{"formula": "AsCd₂O₆Y", "sg": "#146", "xc": "DFT-r2SCAN", "remark": "without LO-TO splitting", "highest optical phonon frequency at Γ [1/cm]": 739}
{"formula": "PbSeSnTe", "sg": "#11", "case": "+2.4% shear deformation between [100] and [010]", "xc": "TASK", "calculated minimum direct band gap [eV]": 0.828}
{"formula": "NaAg2Cl3", "sg": "Immm", "xc": "DFT-PBEsol", "enthalpy of formation [eV/atom]": -0.84}
{"formula": "cubic CTi", "observed": "volume = 10.13 Å³/atom (diffraction)", "xc": "DFT (LDA)", "mean atomic volume [A^3/atom]": 9.6}
{"formula": "F₄Tl₂V", "sg": "#139", "case": "biaxial ε∥ = +0.8%, (001) plane", "xc": "DFT-PBEsol", "min. optical phonon freq. at Γ (imag. as negative) [1/cm]": 30.37}
{"formula": "AlAs₂In₂Sb", "sg": "#119", "case": "under an applied pressure of 3 GPa", "xc": "mBEEF", "mean atomic volume [A^3/atom]": 27.0}
{"formula": "InGa2AlN2As2", "sg": "Pm", "case": "at 6 GPa", "xc": "DFT-r2SCAN", "mean atomic volume [A^3/atom]": 16.4}
{"formula": "La₂Pd₃RhTi₄", "sg": "#38", "xc": "TPSS", "remark": "doubtful: it includes the strain energy of another functional's geometry", "enthalpy of formation [eV/atom]": -0.43}
{"formula": "Al₂As₂Ga₃Sb₃", "sg": "#160", "xc": "optB88-vdW", "calculated bandgap [eV]": 0.00}
{"formula": "Au₃PbSr₂", "sg": "#166", "case": "in the unit cell of Sr₂Au₃Ge", "xc": "HISS", "min. optical phonon freq. at Γ (imag. as negative) [1/cm]": 46.19}
{"formula": "Si₄Sn", "sg": "#44", "xc": "DFT-PBEsol", "mean atomic volume [A^3/atom]": 22.5}
{"formula": "NbSiAs", "sg": "P4/nmm", "case": "-1% biaxial strain in the (110) plane", "observed": "unstrained NbSiAs (P4/nmm): resistivity = 410 μΩ cm (300 K)", "xc": "DFT-r2SCAN", "intrinsic resistivity at 300 K [uOhm cm]": 38.2}
{"formula": "Ag₂Ga₂S₃Te", "sg": "#156", "case": "in the unit cell of In₂Ga₂S₃Te", "xc": "rVV10", "min. optical phonon freq. at Γ (imag. as negative) [1/cm]": 10.94}
{"formula": "fcc Pd", "case": "-0.8% [111] uniaxial strain", "xc": "BLYP", "resistivity–mean free path product in the basal plane [10⁻¹⁶ Ω m²]": 5.046, "product of resistivity and electron mean free path along the c direction [10⁻¹⁶ Ω m²]": 4.520, "ΔE vs. the undeformed cell [meV per atom]": 0.271, "uniaxial stress (+ tensile, − compressive) [GPa]": -0.806}
{"formula": "HfN₆TiZr₄", "sg": "#99", "xc": "DFT-PBEsol", "mean atomic volume [A^3/atom]": 11.4}
{"formula": "CaCdO₆Sr₄", "sg": "#12", "xc": "DFT (LDA)", "formation energy referenced to the P3̄m1 phases of Sr₂CdO₃ and Sr₂CaO₃ [meV per atom]": 0.582}